Computed values

Compound, Symmetry, System, Theory, Volume [Å³ per atom], experiment
rhombohedral AgAlS2, #166, uniaxial [1-100] strain of -3.6%, r2SCAN, 19.1, unstrained AgAlS2 (P3m1): volume = 18.14 Å³/atom (diffraction)
trigonal Ga3NAs2, #156, -, HSE06, 18.9, -
hexagonal KBrF2, #194, -, HSE06, 24.6, -
rhombohedral YZrSb2, #166, -, r2SCAN, 27.1, -